According to HSE06, intermetallic TaRu3 (P63/mmc) (remark: without LO-TO splitting) has a top optical phonon of 240 cm⁻¹. At the PBEsol level, In2BiSbS6 (Pmn21) (biaxial ε∥ = -0.75%, (100) plane) (remark: without LO-TO splitting) shows a top optical phonon of 315 cm⁻¹. At the PET-OMAD-S (machine-learned potential) level, intermetallic SrPd2Sn2 (I4/mmm) (remark: without LO-TO splitting) shows a top optical phonon of 185 cm⁻¹. At the PBEsol level, the calcium sulfide CaS3 (Aea2) (remark: without LO-TO splitting) shows a top optical phonon of 479 cm⁻¹. At the SevenNet-l3i5 (machine-learned potential) level, intermetallic La2AgGa3 (Cm) (remark: without LO-TO splitting) shows a top optical phonon of 178 cm⁻¹. According to optB88-vdW, intermetallic Hf2WIn (P4/mmm) (remark: without LO-TO splitting) has a top optical phonon of 164 cm⁻¹. According to GFN1-xTB (tight binding), ordered GaAs0.8P0.2 (Imm2) (remark: without LO-TO splitting) has a top optical phonon of 312 cm⁻¹. According to vdW-DF-C09, BI3 (P63/m) (under 2 GPa pressure) (remark: without LO-TO splitting) has a top optical phonon of 681 cm⁻¹. According to r2SCAN, ordered Ta0.5Nb0.5Au4 (Cmmm) (remark: without LO-TO splitting) has a top optical phonon of 205 cm⁻¹. According to r2SCAN, MnGa4 (Pnnm) (remark: not the ground state; doubtful: it relaxed to a cell whose proportions differ from the given one's by over 8%; without LO-TO splitting) has a top optical phonon of 257 cm⁻¹. According to LDA, TiSi2-type TiGe2 (biaxial ε∥ = +0.5%, (001) plane) (remark: without LO-TO splitting) has a top optical phonon of 322 cm⁻¹. According to PET-OMat-S (machine-learned potential), the potassium copper phosphide KCu4P3 (R-3m) (remark: without LO-TO splitting) has a top optical phonon of 320 cm⁻¹. At the PET-OMat-S (machine-learned potential) level, NbCr2C2N (Amm2) (using the NbW2C2N cell parameters) (remark: without LO-TO splitting) shows a top optical phonon of 531 cm⁻¹. According to HSE06, ThSi2-type YSi2 (I41/amd) (+1.5% uniaxial strain along [100]) (remark: without LO-TO splitting) has a top optical phonon of 439 cm⁻¹. At the PBEsol level, ordered Ge0.375Si0.625 (R3m) (remark: without LO-TO splitting) shows a top optical phonon of 482 cm⁻¹. According to r2SCAN, Mg3Hg3Se5Te (P3m1) (remark: without LO-TO splitting) has a top optical phonon of 301 cm⁻¹. At the r2SCAN level, Ta3Ti2W (Cmmm) (remark: without LO-TO splitting) shows a top optical phonon of 231 cm⁻¹. At the PET-MAD-S 1.6 (machine-learned potential) level, SbGa3N2As2 (P3m1) (remark: doubtful: this method may have relaxed the cell to another structure than the given one; without LO-TO splitting) shows a top optical phonon of 623 cm⁻¹. According to PBEsol, LaYPtPd (F-43m) (remark: without LO-TO splitting) has a top optical phonon of 142 cm⁻¹. At the HSE12s level, Nb3MoRu2 (P4/mmm) (remark: without LO-TO splitting) shows a top optical phonon of 273 cm⁻¹. At the r2SCAN level, L12 Ni3Ge (Pm-3m) (uniaxially strained by +0.8% along [111]) (remark: without LO-TO splitting) shows a top optical phonon of 298 cm⁻¹. At the PET-OMat-S+D3(BJ) (machine-learned potential) level, S (P3221) (+1.5% uniaxial strain along [0001]) (remark: without LO-TO splitting) shows a top optical phonon of 487 cm⁻¹. Experiment gives unstrained S (orthorhombic S8, Fddd) a highest zone-centre phonon of 470 cm⁻¹ (powder, Raman). According to r2SCAN, LaAgMgCd4 (P4/mmm) (remark: without LO-TO splitting) has a top optical phonon of 191 cm⁻¹. At the r2SCAN level, Zr2Zn (I4/mmm) (remark: without LO-TO splitting) shows a top optical phonon of 203 cm⁻¹. According to r2SCAN, SrLu2S2H4 (I4/mmm) (uniaxially strained by +1% along [100]) (remark: without LO-TO splitting) has a top optical phonon of 1131 cm⁻¹. According to r2SCAN, ordered CdS0.8Te0.2 (P3m1) (remark: without LO-TO splitting) has a top optical phonon of 291 cm⁻¹. At the PBEsol level, Pb3Zn2STe4 (Cm) (remark: without LO-TO splitting) shows a top optical phonon of 288 cm⁻¹. According to r2SCAN+rVV10, Pb2Bi2STe4 (R3m) (remark: without LO-TO splitting) has a top optical phonon of 199 cm⁻¹. According to PBEsol, the magnesium cadmium mercury sulfide MgCd2HgS4 (I-42m) (remark: without LO-TO splitting) has a top optical phonon of 342 cm⁻¹. According to LDA, La2AsS (P4/mmm) (remark: without LO-TO splitting) has a top optical phonon of 232 cm⁻¹. According to HSE06, CdZn4S3Te2 (R3m) (biaxial ε∥ = +1.5%, (11-20) plane) (remark: without LO-TO splitting) has a top optical phonon of 322 cm⁻¹. At the r2SCAN level, the calcium lead selenide CaPbSe2 (R-3m) (remark: without LO-TO splitting) shows a top optical phonon of 198 cm⁻¹.